Relaxed structures from a DFT study of Ir on Si's site in Si2CN4 (Aea2)

They can include metastable forms and reference structures, such as a clean host or a free molecule. Learned potentials proposed many of the starting structures, and made any amorphous part.

A periodic cell (C12IrN48Si23, charge -4, atomic moments summing to 0.8 μB), relaxed in r2SCAN with forces of up to 0.29 eV/Å left:
84
Lattice="10.9346 0 0 5.4673 -6.963 -7.2743 5.4673 6.963 -7.2743" pbc="T T T"
C 16.366 0.011 -14.286
N 13.502 -1.154 -11.97
C 13.495 0.054 -11.925
N 19.389 -1.176 -11.8
C 19.181 0.007 -11.846
N 18.975 1.196 -11.819
N 13.475 1.255 -11.811
N 15.644 -2.921 -11.438
Si 13.139 -4.159 -9.685
Si 15.876 -3.019 -9.652
Si 10.443 -2.856 -9.694
Si 16.912 2.746 -9.656
Si 7.63 -4.259 -9.642
Si 11.452 2.815 -9.644
Si 8.719 4.131 -9.627
Si 14.194 4.103 -9.627
N 10.939 -1.233 -9.502
C 11.004 -0.032 -9.477
N 16.2 -1.268 -9.44
C 16.4 -0.088 -9.436
N 16.59 1.121 -9.373
N 11.073 1.173 -9.399
N 8.967 -3.186 -8.955
N 11.626 -3.845 -8.923
N 14.278 -3.162 -8.935
N 7.496 3.134 -8.924
N 12.957 3.157 -8.87
N 10.23 3.745 -8.87
N 15.71 3.737 -8.905
Ir 6.244 -4.001 -7.897
N 6.436 -6.065 -7.276
Si 8.763 -2.784 -7.302
Si 11.461 -4.135 -7.232
Si 14.187 -2.801 -7.249
N 8.634 -1.072 -7.199
Si 7.643 2.84 -7.243
Si 13.073 2.838 -7.156
Si 10.405 4.114 -7.18
Si 15.854 4.199 -7.241
C 5.818 6.849 -7.169
N 13.551 -1.197 -7.114
C 8.299 0.071 -7.078
C 13.53 0.005 -7.042
N 10.743 5.783 -7.043
N 16.079 5.814 -6.969
N 11.059 -5.757 -6.926
N 7.987 1.228 -6.905
N 13.502 1.21 -6.926
N 12.975 -3.809 -6.484
N 10.29 -3.133 -6.488
N 15.632 -3.003 -6.458
N 6.135 3.193 -6.507
N 8.835 3.836 -6.52
N 14.348 3.794 -6.495
N 7.57 -3.505 -6.386
N 11.606 3.221 -6.381
N 10.919 1.168 -4.933
Si 7.627 -4.063 -4.835
Si 13.13 -4.138 -4.809
Si 4.9 -2.807 -4.832
Si 10.395 -2.817 -4.797
Si 6.008 2.812 -4.845
Si 14.222 4.136 -4.818
Si 8.663 4.233 -4.848
C 10.848 -0.008 -4.702
N 5.644 1.181 -4.619
N 10.775 -1.204 -4.467
C 5.445 -0.004 -4.517
Si 11.389 2.81 -4.504
N 5.251 -1.183 -4.355
N 11.601 -3.825 -4.059
N 7.515 3.162 -4.09
N 13.037 3.207 -4.072
N 4.818 3.781 -4.097
N 6.122 -3.764 -4.032
N 3.395 -3.188 -4.023
N 8.892 -3.187 -4.018
N 11.178 2.376 -2.655
N 2.971 1.141 -2.491
C 2.9 -0.036 -2.265
C 8.181 -0.038 -2.158
N 7.991 1.15 -2.188
N 8.334 -1.233 -2.077
N 2.861 -1.232 -2.022

A periodic cell (C12IrN48Si23, charge +2, atomic moments summing to 0.8 μB), relaxed in r2SCAN with forces of up to 0.22 eV/Å left:
84
Lattice="10.9346 0 0 5.4673 -6.963 -7.2743 5.4673 6.963 -7.2743" pbc="T T T"
C 16.414 0.037 -14.297
N 13.397 1.172 -12.104
N 19.257 -1.191 -11.925
C 13.625 -0.003 -11.938
C 19.158 0.014 -11.921
N 19.068 1.218 -11.87
N 13.82 -1.176 -11.748
Si 13.142 -4.181 -9.714
Si 7.742 -4.113 -9.717
Si 10.461 -2.767 -9.741
Si 15.814 -2.709 -9.738
Si 11.445 2.849 -9.689
Si 17.004 2.837 -9.716
Si 14.214 4.121 -9.692
Si 8.761 4.237 -9.702
C 10.926 0.046 -9.465
N 10.828 -1.155 -9.445
N 16.086 -1.107 -9.365
C 16.457 0.041 -9.426
N 11.014 1.247 -9.422
N 16.825 1.184 -9.414
N 11.646 -3.75 -8.969
N 17.156 -3.59 -9.021
N 14.38 -3.224 -8.952
N 8.944 -3.147 -8.984
N 12.969 3.183 -8.955
N 15.716 3.687 -8.951
N 10.271 3.883 -8.954
N 7.532 3.314 -8.941
N 15.972 -5.961 -7.455
Ir 5.933 -4.357 -7.306
Si 11.468 -4.131 -7.298
Si 14.147 -2.797 -7.305
Si 8.803 -2.716 -7.328
Si 13.088 2.802 -7.281
Si 7.728 2.871 -7.287
Si 15.859 3.949 -7.276
Si 10.427 4.205 -7.262
C 16.136 6.766 -7.22
N 8.364 -1.131 -7.069
C 13.627 -0.008 -7.052
C 8.285 0.073 -7.1
N 8.215 1.272 -7.083
N 11.021 -5.724 -7.022
N 13.846 -1.193 -7.003
N 13.409 1.17 -7.042
N 5.284 5.61 -6.959
N 10.866 5.799 -6.958
N 12.988 -3.792 -6.534
N 7.553 -3.672 -6.54
N 10.27 -3.132 -6.536
N 15.675 -3.132 -6.493
N 6.188 3.084 -6.529
N 11.6 3.183 -6.513
N 14.351 3.705 -6.525
N 8.89 3.889 -6.53
Si 13.167 -4.132 -4.855
Si 14.216 4.155 -4.866
Si 7.682 -4.134 -4.847
Si 4.954 -2.775 -4.8
Si 10.421 -2.801 -4.85
Si 6.026 2.812 -4.837
Si 11.469 2.821 -4.837
Si 8.736 4.176 -4.848
N 5.425 -1.181 -4.648
N 10.755 -1.175 -4.562
C 5.495 0.023 -4.602
C 10.917 0.02 -4.571
N 5.566 1.219 -4.5
N 11.073 1.216 -4.506
N 6.161 -3.781 -4.111
N 11.646 -3.776 -4.115
N 8.907 -3.21 -4.097
N 3.424 -3.111 -4.101
N 13.021 3.148 -4.11
N 7.549 3.157 -4.112
N 4.819 3.833 -4.139
N 10.271 3.845 -4.115
N 2.973 -1.059 -2.229
C 8.217 -0.029 -2.189
N 7.969 1.15 -2.177
N 8.477 -1.206 -2.129
C 2.663 0.087 -2.083
N 2.327 1.248 -1.877

A periodic cell (C12IrN48Si23, charge +1), relaxed in r2SCAN with forces of up to 0.13 eV/Å left:
84
Lattice="10.9346 0 0 5.4673 -6.963 -7.2743 5.4673 6.963 -7.2743" pbc="T T T"
C 21.656 -0.2 -14.321
C 16.402 0.01 -14.308
N 13.777 -1.203 -11.868
N 19.309 -1.185 -11.881
C 13.636 -0.006 -11.883
C 19.16 0.014 -11.887
N 13.476 1.188 -11.841
N 19.012 1.21 -11.838
Si 13.164 -4.188 -9.713
Si 7.709 -4.129 -9.714
Si 10.465 -2.807 -9.723
Si 15.83 -2.718 -9.735
Si 11.468 2.824 -9.696
Si 16.999 2.828 -9.728
Si 14.227 4.12 -9.689
Si 8.76 4.204 -9.698
C 10.93 0.014 -9.452
C 16.392 0.048 -9.47
N 16.786 1.181 -9.469
N 10.779 -1.182 -9.413
N 15.984 -1.086 -9.405
N 11.071 1.211 -9.425
N 11.667 -3.78 -8.959
N 17.169 -3.552 -9.023
N 8.965 -3.232 -8.979
N 12.988 3.173 -8.954
N 15.729 3.688 -8.953
N 10.273 3.832 -8.956
N 14.39 -3.241 -8.946
N 7.54 3.258 -8.947
Ir 5.875 -4.364 -7.313
Si 11.479 -4.148 -7.284
Si 8.773 -2.824 -7.32
Si 14.145 -2.791 -7.305
Si 7.731 2.793 -7.298
Si 13.137 2.816 -7.278
Si 15.904 3.96 -7.282
Si 10.428 4.161 -7.271
N 8.315 -1.221 -7.1
N 13.681 -1.203 -7.07
C 8.261 -0.016 -7.134
C 13.614 0.001 -7.073
N 8.209 1.188 -7.119
N 15.907 -5.961 -6.998
N 11.049 -5.753 -7.02
N 13.537 1.199 -7.015
N 5.448 5.592 -7.007
N 10.812 5.775 -6.985
N 7.594 -3.816 -6.529
N 13.002 -3.813 -6.534
N 10.277 -3.148 -6.541
N 15.682 -3.045 -6.5
N 6.195 3.035 -6.531
N 11.635 3.176 -6.522
N 8.904 3.8 -6.539
N 14.383 3.758 -6.531
Si 13.164 -4.131 -4.852
Si 10.416 -2.793 -4.861
Si 8.746 4.156 -4.869
Si 14.241 4.155 -4.86
Si 7.691 -4.142 -4.835
Si 4.966 -2.774 -4.799
Si 6.04 2.798 -4.833
Si 11.486 2.833 -4.841
N 10.75 -1.16 -4.601
C 10.916 0.033 -4.597
N 5.38 -1.178 -4.523
C 5.491 0.021 -4.525
N 5.593 1.218 -4.453
N 11.074 1.228 -4.525
N 6.164 -3.789 -4.107
N 11.647 -3.752 -4.118
N 8.908 -3.175 -4.096
N 3.434 -3.131 -4.1
N 7.564 3.15 -4.112
N 13.04 3.143 -4.119
N 4.841 3.831 -4.134
N 10.28 3.854 -4.125
N 2.965 -1.097 -2.192
C 8.244 -0.035 -2.169
N 8.02 1.147 -2.19
N 8.479 -1.215 -2.08
C 2.622 0.048 -2.094
N 2.24 1.2 -1.932

A periodic cell (C12IrN48Si23, charge +1), relaxed in r2SCAN with forces of up to 0.22 eV/Å left:
84
Lattice="10.9346 0 0 5.4673 -6.963 -7.2743 5.4673 6.963 -7.2743" pbc="T T T"
C 21.62 -0.167 -14.272
C 16.405 0.009 -14.325
N 13.853 -1.169 -11.866
N 19.255 -1.184 -11.902
C 13.66 0.02 -11.888
C 19.123 0.016 -11.894
N 13.45 1.207 -11.855
N 18.992 1.212 -11.832
Si 7.735 -4.141 -9.73
Si 13.157 -4.147 -9.716
Si 10.45 -2.779 -9.721
Si 15.855 -2.761 -9.733
Si 11.463 2.848 -9.715
Si 16.963 2.818 -9.731
Si 8.723 4.159 -9.698
Si 14.223 4.157 -9.701
C 10.949 0.033 -9.471
C 16.394 0.019 -9.464
N 11.092 1.228 -9.456
N 16.602 1.199 -9.484
N 10.804 -1.163 -9.422
N 16.173 -1.162 -9.373
N 11.652 -3.767 -8.967
N 17.16 -3.665 -9.025
N 8.942 -3.185 -8.985
N 7.525 3.174 -8.95
N 12.974 3.219 -8.972
N 15.729 3.742 -8.962
N 10.247 3.82 -8.966
N 14.387 -3.202 -8.946
Ir 5.83 -4.339 -7.263
Si 11.479 -4.145 -7.294
Si 8.768 -2.814 -7.322
Si 14.124 -2.752 -7.308
Si 7.706 2.79 -7.281
Si 13.125 2.849 -7.3
Si 15.877 3.994 -7.287
Si 10.411 4.162 -7.286
N 8.352 -1.209 -7.066
N 13.635 -1.171 -7.082
C 8.243 -0.01 -7.068
C 13.592 0.035 -7.093
N 11.092 -5.759 -7.036
N 8.137 1.187 -7.008
N 13.538 1.234 -7.047
N 5.409 5.626 -6.98
N 10.781 5.779 -7.004
N 15.874 -5.929 -6.931
N 7.575 -3.8 -6.539
N 12.997 -3.795 -6.536
N 10.262 -3.174 -6.541
N 15.67 -2.975 -6.497
N 6.17 3.077 -6.541
N 11.624 3.187 -6.53
N 8.89 3.812 -6.548
N 14.358 3.785 -6.535
Si 13.146 -4.133 -4.855
Si 10.416 -2.794 -4.869
Si 11.475 2.832 -4.852
Si 8.742 4.171 -4.876
Si 14.222 4.168 -4.861
Si 7.678 -4.12 -4.84
Si 4.936 -2.726 -4.784
Si 6.025 2.844 -4.845
N 10.789 -1.168 -4.63
C 10.94 0.027 -4.618
N 5.303 -1.129 -4.45
C 5.459 0.065 -4.501
N 11.09 1.222 -4.54
N 5.605 1.256 -4.474
N 11.63 -3.762 -4.12
N 6.152 -3.742 -4.124
N 8.901 -3.152 -4.107
N 3.414 -3.143 -4.104
N 7.537 3.205 -4.108
N 13.019 3.159 -4.127
N 10.265 3.834 -4.125
N 4.823 3.856 -4.131
N 2.84 -1.181 -2.157
C 8.255 0.005 -2.193
N 8.046 1.189 -2.222
N 8.479 -1.176 -2.098
C 2.664 0.007 -2.132
N 2.455 1.197 -2.028

A periodic cell (C12IrN48Si23, charge -1), relaxed in r2SCAN with forces of up to 0.23 eV/Å left:
84
Lattice="10.9346 0 0 5.4673 -6.963 -7.2743 5.4673 6.963 -7.2743" pbc="T T T"
C 16.432 0.025 -14.302
N 13.377 1.215 -12.09
C 13.595 0.039 -11.965
N 19.292 -1.229 -11.905
C 19.171 -0.025 -11.879
N 13.793 -1.142 -11.795
N 19.037 1.174 -11.788
Si 13.183 -4.181 -9.722
Si 10.49 -2.817 -9.734
Si 15.847 -2.697 -9.689
Si 11.457 2.842 -9.692
Si 17.002 2.85 -9.681
Si 14.202 4.081 -9.68
Si 8.77 4.277 -9.69
Si 7.665 -4.045 -9.635
N 10.883 -1.179 -9.537
N 15.874 -1.001 -9.515
C 10.936 0.026 -9.511
C 16.367 0.095 -9.453
N 10.978 1.233 -9.435
N 16.846 1.202 -9.343
N 11.686 -3.783 -8.955
N 17.195 -3.414 -8.988
N 9.006 -3.201 -8.966
N 14.387 -3.244 -8.953
N 12.983 3.107 -8.926
N 7.541 3.347 -8.928
N 15.716 3.721 -8.938
N 10.284 3.885 -8.935
N 15.524 -6.027 -7.353
Ir 6.007 -4.603 -7.385
Si 11.484 -4.123 -7.275
Si 14.252 -2.935 -7.265
Si 8.815 -2.729 -7.31
Si 13.118 2.72 -7.252
Si 7.735 2.903 -7.277
Si 15.876 4.036 -7.252
N 8.621 -1.047 -7.246
C 8.413 0.131 -7.165
Si 10.456 4.188 -7.241
C 15.881 6.759 -7.159
N 10.99 -5.733 -7.056
N 13.847 -1.294 -6.997
C 13.637 -0.111 -7.034
N 13.415 1.079 -7.011
N 8.249 1.322 -7.046
N 5.327 5.626 -6.879
N 10.934 5.783 -6.94
N 12.999 -3.863 -6.511
N 7.588 -3.551 -6.528
N 15.706 -3.282 -6.479
N 10.33 -3.092 -6.52
N 6.195 3.092 -6.536
N 11.618 3.142 -6.492
N 14.364 3.653 -6.508
N 8.91 3.914 -6.519
Si 7.66 -4.061 -4.929
Si 4.968 -2.836 -4.872
Si 6.054 2.795 -4.855
Si 14.233 4.095 -4.851
Si 13.19 -4.158 -4.825
Si 10.435 -2.816 -4.828
Si 11.472 2.83 -4.794
Si 8.753 4.221 -4.835
N 5.318 -1.191 -4.627
C 5.503 -0.005 -4.608
N 10.76 -1.179 -4.497
C 10.903 0.02 -4.529
N 5.676 1.188 -4.521
N 11.033 1.22 -4.489
N 11.662 -3.791 -4.091
N 6.185 -3.742 -4.07
N 8.927 -3.222 -4.079
N 3.436 -3.12 -4.074
N 13.039 3.102 -4.08
N 7.566 3.183 -4.119
N 4.832 3.776 -4.126
N 10.284 3.883 -4.107
N 7.971 1.119 -2.298
N 2.969 -0.995 -2.17
C 8.172 -0.065 -2.227
N 8.348 -1.257 -2.115
C 2.559 0.12 -1.969
N 2.13 1.259 -1.738

A periodic cell (C12IrN48Si23, charge -2, atomic moments summing to 0.8 μB), relaxed in r2SCAN with forces of up to 0.20 eV/Å left:
84
Lattice="10.9346 0 0 5.4673 -6.963 -7.2743 5.4673 6.963 -7.2743" pbc="T T T"
C 16.47 -0.004 -14.33
N 13.321 1.265 -12.148
C 13.665 0.117 -12.001
N 19.271 -1.215 -11.88
C 19.179 -0.012 -11.892
N 14.018 -1.035 -11.815
N 19.078 1.189 -11.828
N 17.081 3.053 -11.357
Si 7.806 -4.249 -9.756
Si 13.184 -4.134 -9.714
Si 10.452 -2.808 -9.724
Si 16.932 2.681 -9.672
Si 11.454 2.864 -9.694
Si 14.219 4.104 -9.702
Si 16.004 -3.025 -9.63
N 10.868 -1.179 -9.562
Si 8.677 4.123 -9.615
C 10.982 0.019 -9.543
N 11.104 1.218 -9.479
C 16.536 -0.185 -9.391
N 16.609 1.03 -9.418
N 16.476 -1.388 -9.309
N 17.179 -4.167 -9.196
N 8.941 -3.164 -8.986
N 11.672 -3.761 -8.945
N 14.42 -3.233 -8.933
N 7.503 3.086 -8.904
N 12.966 3.194 -8.937
N 15.711 3.665 -8.948
N 10.22 3.782 -8.907
N 15.488 -5.937 -7.483
Si 11.491 -4.133 -7.27
Si 14.188 -2.796 -7.262
Si 8.796 -2.699 -7.325
N 13.504 -1.219 -7.256
N 8.826 -0.988 -7.282
Si 13.133 2.805 -7.271
Si 15.885 4.128 -7.287
C 15.837 6.862 -7.276
Ir 5.804 -4.362 -7.184
C 13.527 -0.019 -7.158
Si 7.7 2.852 -7.211
Si 10.431 4.151 -7.246
C 8.451 0.132 -7.072
N 11.112 -5.769 -7.038
N 13.534 1.184 -7.024
N 5.318 5.721 -6.999
N 10.908 5.757 -7.018
N 8.126 1.27 -6.815
N 12.992 -3.804 -6.497
N 7.499 -3.323 -6.5
N 10.278 -3.182 -6.518
N 11.618 3.139 -6.509
N 6.172 3.178 -6.516
N 14.361 3.76 -6.548
N 8.898 3.892 -6.501
N 15.6 -2.844 -6.357
Si 7.577 -3.988 -4.965
Si 14.227 4.129 -4.883
Si 13.162 -4.16 -4.824
Si 10.416 -2.892 -4.824
Si 11.498 2.775 -4.822
Si 6.056 2.873 -4.844
Si 8.8 4.265 -4.811
Si 4.867 -2.663 -4.725
C 10.97 -0.069 -4.605
N 11.121 1.126 -4.648
N 5.755 1.237 -4.585
N 10.822 -1.268 -4.516
C 5.438 0.09 -4.414
N 5.124 -1.056 -4.184
N 13.066 3.101 -4.167
N 6.132 -3.648 -4.055
N 8.898 -3.242 -4.086
N 7.547 3.312 -4.089
N 4.803 3.791 -4.117
N 10.291 3.773 -4.087
N 3.359 -3.147 -4.008
N 7.946 1.149 -2.381
C 8.212 -0.023 -2.286
N 3.026 1.146 -2.336
N 8.453 -1.204 -2.173
C 2.897 -0.045 -2.178
N 2.791 -1.235 -1.969

A periodic cell (C12IrN48Si23, charge -2, atomic moments summing to 2.4 μB), relaxed in r2SCAN with forces of up to 0.14 eV/Å left:
84
Lattice="10.9346 0 0 5.4673 -6.963 -7.2743 5.4673 6.963 -7.2743" pbc="T T T"
C 16.433 0.031 -14.34
N 19.338 -1.212 -11.93
C 19.149 -0.022 -11.911
N 13.944 -1.102 -11.834
C 13.671 0.077 -11.847
N 13.401 1.248 -11.788
N 18.934 1.16 -11.815
Si 7.734 -4.185 -9.742
Si 13.198 -4.121 -9.724
Si 15.959 -2.909 -9.693
Si 10.457 -2.804 -9.738
Si 16.957 2.758 -9.706
Si 11.478 2.882 -9.719
Si 8.717 4.122 -9.671
Si 14.245 4.142 -9.693
N 10.806 -1.154 -9.554
C 10.946 0.043 -9.553
C 16.452 -0.067 -9.456
N 11.078 1.243 -9.503
N 16.321 -1.259 -9.408
N 16.58 1.137 -9.443
N 17.145 -3.934 -9.142
N 11.689 -3.741 -8.965
N 8.956 -3.187 -8.996
N 14.418 -3.205 -8.957
N 12.996 3.195 -8.955
N 15.749 3.728 -8.954
N 7.537 3.101 -8.937
N 10.252 3.812 -8.933
Si 11.522 -4.106 -7.288
Si 8.801 -2.823 -7.317
Si 14.203 -2.755 -7.294
N 13.456 -1.205 -7.299
Si 7.725 2.8 -7.255
Si 13.142 2.814 -7.285
Si 15.93 4.069 -7.276
Si 10.423 4.176 -7.268
N 15.464 -6.061 -7.162
N 8.523 -1.149 -7.164
C 13.49 -0.008 -7.173
N 11.099 -5.735 -7.067
Ir 5.864 -4.557 -7.096
C 8.355 0.033 -7.064
C 15.916 6.753 -7.064
N 13.502 1.191 -7.005
N 10.833 5.796 -7.009
N 8.219 1.226 -6.909
N 5.456 5.624 -6.894
N 14.391 3.744 -6.561
N 13.033 -3.804 -6.527
N 7.658 -3.72 -6.512
N 10.335 -3.119 -6.54
N 15.653 -2.793 -6.468
N 6.189 3.061 -6.538
N 11.634 3.192 -6.532
N 8.893 3.861 -6.535
Si 13.168 -4.165 -4.854
Si 7.651 -4.064 -4.884
Si 14.257 4.121 -4.896
Si 8.785 4.229 -4.853
Si 10.437 -2.822 -4.847
Si 4.894 -2.701 -4.816
Si 6.071 2.82 -4.849
Si 11.508 2.832 -4.845
C 10.969 0.001 -4.615
N 11.107 1.197 -4.627
N 10.824 -1.196 -4.548
N 5.791 1.2 -4.51
C 5.444 0.051 -4.42
N 5.101 -1.093 -4.254
N 13.066 3.135 -4.169
N 11.643 -3.817 -4.105
N 6.176 -3.623 -4.081
N 3.418 -3.216 -4.054
N 8.926 -3.161 -4.088
N 7.566 3.257 -4.114
N 4.834 3.78 -4.134
N 10.293 3.825 -4.137
N 2.805 1.163 -2.285
N 8.011 1.178 -2.307
C 2.79 -0.039 -2.216
C 8.241 0.001 -2.224
N 2.783 -1.245 -2.096
N 8.451 -1.185 -2.107

A periodic cell (C12IrN48Si23, charge -3), relaxed in r2SCAN with forces of up to 0.44 eV/Å left:
84
Lattice="10.9346 0 0 5.4673 -6.963 -7.2743 5.4673 6.963 -7.2743" pbc="T T T"
C 10.841 0.076 -14.368
C 16.418 0.036 -14.329
N 13.966 -1.144 -11.839
N 19.377 -1.145 -11.825
C 13.66 0.027 -11.84
C 19.106 0.03 -11.842
N 13.373 1.192 -11.752
N 18.769 1.183 -11.726
Si 7.716 -4.183 -9.715
Si 13.181 -4.104 -9.692
Si 10.424 -2.798 -9.703
Si 16.92 2.79 -9.697
Si 11.469 2.877 -9.72
Si 8.712 4.127 -9.679
Si 14.213 4.139 -9.721
Si 15.962 -2.919 -9.639
N 16.36 -1.252 -9.46
N 10.793 -1.157 -9.477
C 16.446 -0.052 -9.479
C 10.944 0.04 -9.494
N 11.091 1.237 -9.45
N 16.526 1.159 -9.449
N 17.142 -3.952 -9.043
N 8.925 -3.178 -8.967
N 15.709 3.761 -8.962
N 11.658 -3.745 -8.949
N 14.393 -3.159 -8.946
N 7.512 3.131 -8.936
N 12.974 3.22 -8.946
N 10.239 3.797 -8.929
Si 11.499 -4.091 -7.267
Si 8.701 -2.866 -7.285
Si 14.232 -2.739 -7.26
Si 7.675 2.823 -7.25
Si 13.192 2.885 -7.271
Si 10.419 4.167 -7.266
Si 15.956 4.274 -7.306
Ir 5.803 -4.982 -7.21
N 13.525 -1.143 -7.244
N 5.67 5.786 -7.228
N 8.395 -1.186 -7.083
C 13.56 0.055 -7.139
N 11.097 -5.731 -7.036
C 8.224 0.003 -7.048
N 8.071 1.203 -6.955
N 13.581 1.263 -6.991
N 10.805 5.801 -7.021
N 15.311 -6.144 -6.639
N 7.575 -3.854 -6.564
N 13.005 -3.758 -6.507
N 10.278 -3.125 -6.543
N 15.688 -2.796 -6.497
N 6.158 3.172 -6.528
N 11.659 3.222 -6.526
N 8.908 3.808 -6.511
N 14.398 3.891 -6.548
Si 7.59 -4.139 -4.928
Si 10.373 -2.813 -4.855
Si 4.896 -2.721 -4.862
Si 6.033 2.846 -4.856
Si 14.25 4.194 -4.864
Si 13.127 -4.137 -4.836
Si 11.522 2.842 -4.845
Si 8.784 4.179 -4.827
N 11.206 1.186 -4.651
N 10.695 -1.168 -4.562
C 10.953 0.008 -4.628
N 5.712 1.22 -4.567
C 5.435 0.049 -4.45
N 5.161 -1.11 -4.267
N 11.604 -3.752 -4.092
N 6.144 -3.67 -4.091
N 3.411 -3.209 -4.062
N 8.867 -3.205 -4.116
N 7.542 3.23 -4.095
N 13.043 3.209 -4.135
N 4.826 3.819 -4.109
N 10.285 3.769 -4.091
N 2.825 1.17 -2.385
C 2.809 -0.027 -2.256
N 8.4 -1.178 -2.192
C 8.228 0.016 -2.229
N 8.032 1.205 -2.237
N 2.832 -1.227 -2.109

A periodic cell (C12IrN48Si23, charge -3, atomic moments summing to 1.7 μB), relaxed in r2SCAN with forces of up to 0.12 eV/Å left:
84
Lattice="10.9346 0 0 5.4673 -6.963 -7.2743 5.4673 6.963 -7.2743" pbc="T T T"
C 16.407 0.05 -14.318
C 21.536 0.081 -14.294
N 19.4 -1.142 -11.868
C 19.126 0.031 -11.865
N 13.939 -1.146 -11.84
C 13.67 0.031 -11.794
N 13.42 1.202 -11.663
N 18.801 1.186 -11.738
Si 7.71 -4.149 -9.727
Si 13.174 -4.126 -9.712
Si 15.965 -2.925 -9.654
Si 10.442 -2.786 -9.713
Si 16.927 2.8 -9.696
Si 11.479 2.888 -9.694
Si 8.721 4.146 -9.678
Si 14.224 4.137 -9.713
N 10.833 -1.148 -9.481
C 16.425 -0.042 -9.467
C 10.944 0.054 -9.498
N 11.049 1.256 -9.452
N 16.302 -1.239 -9.439
N 16.54 1.168 -9.442
N 17.141 -3.938 -9.083
N 11.663 -3.744 -8.954
N 14.395 -3.202 -8.957
N 8.934 -3.149 -8.984
N 15.732 3.786 -8.955
N 7.523 3.143 -8.942
N 12.997 3.194 -8.938
N 10.251 3.829 -8.925
Si 11.49 -4.082 -7.273
Si 8.73 -2.846 -7.296
Si 14.257 -2.821 -7.27
Si 7.684 2.833 -7.258
Si 13.184 2.854 -7.265
Si 10.429 4.179 -7.258
Si 15.944 4.289 -7.291
N 13.692 -1.181 -7.182
N 8.38 -1.179 -7.072
C 13.63 0.018 -7.11
N 5.57 5.819 -7.059
N 11.057 -5.714 -7.034
Ir 5.899 -4.975 -6.996
C 8.224 0.012 -7.042
N 8.08 1.213 -6.953
N 13.552 1.225 -6.992
N 10.816 5.811 -6.997
N 15.089 -6.09 -6.937
N 14.399 3.848 -6.556
N 7.652 -3.862 -6.545
N 12.991 -3.762 -6.509
N 10.296 -3.087 -6.543
N 15.707 -3.028 -6.491
N 6.167 3.186 -6.543
N 11.654 3.212 -6.523
N 8.91 3.819 -6.521
Si 7.599 -4.159 -4.909
Si 4.91 -2.774 -4.86
Si 6.036 2.855 -4.871
Si 14.263 4.19 -4.885
Si 13.135 -4.137 -4.841
Si 10.379 -2.808 -4.845
Si 11.527 2.85 -4.835
Si 8.781 4.186 -4.838
C 10.957 0.015 -4.615
C 5.413 0.052 -4.55
N 5.687 1.228 -4.599
N 11.208 1.193 -4.641
N 10.703 -1.163 -4.543
N 5.128 -1.113 -4.438
N 13.068 3.203 -4.157
N 11.617 -3.755 -4.094
N 6.173 -3.642 -4.052
N 3.417 -3.207 -4.058
N 8.879 -3.2 -4.106
N 7.545 3.228 -4.111
N 4.832 3.823 -4.114
N 10.285 3.792 -4.109
C 2.817 0 -2.252
N 2.828 1.201 -2.344
N 7.971 1.176 -2.303
N 8.381 -1.194 -2.162
C 8.197 -0.004 -2.236
N 2.834 -1.205 -2.129

A periodic cell (C12IrN48Si23, charge -4, atomic moments summing to 0.8 μB), relaxed in r2SCAN with forces of up to 0.17 eV/Å left:
84
Lattice="10.9346 0 0 5.4673 -6.963 -7.2743 5.4673 6.963 -7.2743" pbc="T T T"
C 16.451 0.014 -14.337
C 11 -0.202 -14.187
C 19.168 -0.054 -11.951
N 18.948 1.13 -11.951
N 13.478 1.248 -11.999
N 19.359 -1.247 -11.89
C 13.646 0.061 -11.929
N 13.833 -1.134 -11.801
Si 7.65 -4.241 -9.725
Si 13.169 -4.096 -9.703
Si 15.938 -2.951 -9.675
Si 10.387 -2.859 -9.731
Si 16.955 2.729 -9.701
Si 11.501 2.843 -9.666
Si 8.733 4.084 -9.672
Si 14.243 4.128 -9.663
N 10.716 -1.192 -9.635
N 16.435 -1.304 -9.481
C 16.489 -0.106 -9.48
C 10.953 -0.013 -9.54
N 16.556 1.108 -9.448
N 11.183 1.169 -9.414
N 17.042 -4.075 -9.206
N 11.636 -3.767 -8.957
N 8.884 -3.237 -8.977
N 14.332 -3.059 -9.035
N 7.533 3.068 -8.928
N 13.005 3.198 -8.891
N 10.236 3.729 -8.886
N 15.753 3.707 -8.938
N 13.126 -1.17 -7.495
Si 11.511 -4.097 -7.273
Si 8.714 -2.836 -7.3
Si 14.19 -2.621 -7.318
N 8.662 -1.12 -7.265
C 13.297 -0.006 -7.241
Si 7.697 2.772 -7.239
Si 13.137 2.792 -7.235
Si 15.95 4.042 -7.247
Si 10.388 4.148 -7.24
N 11.198 -5.764 -7.056
C 8.423 0.04 -7.097
N 10.786 5.786 -7.018
N 5.539 -5.986 -6.894
N 8.255 1.222 -6.885
N 13.463 1.169 -6.943
Ir 5.271 -4.031 -6.848
N 5.614 5.512 -6.846
N 13.001 -3.712 -6.525
N 7.481 -3.544 -6.469
N 10.25 -3.212 -6.52
N 15.49 -1.987 -6.462
N 6.144 2.931 -6.526
N 11.616 3.194 -6.499
N 14.393 3.733 -6.54
N 8.846 3.857 -6.518
Si 13.202 -4.16 -4.884
Si 7.61 -4.036 -4.889
Si 4.906 -2.818 -4.947
Si 14.247 4.076 -4.874
Si 10.428 -2.878 -4.838
Si 6.033 2.684 -4.829
Si 11.468 2.814 -4.813
Si 8.725 4.202 -4.829
N 11.055 1.163 -4.652
N 10.839 -1.241 -4.583
C 10.951 -0.037 -4.641
N 5.78 1.085 -4.444
C 5.499 -0.092 -4.282
N 13.04 3.099 -4.167
N 11.652 -3.861 -4.106
N 8.93 -3.196 -4.053
N 7.53 3.178 -4.114
N 4.804 3.68 -4.117
N 10.246 3.816 -4.143
N 6.221 -3.665 -3.977
N 3.422 -3.237 -4.045
N 5.252 -1.243 -4.043
N 2.797 1.117 -2.299
C 2.794 -0.081 -2.189
C 8.279 0.022 -2.164
N 8.069 1.212 -2.173
N 8.489 -1.17 -2.104
N 2.808 -1.285 -2.03
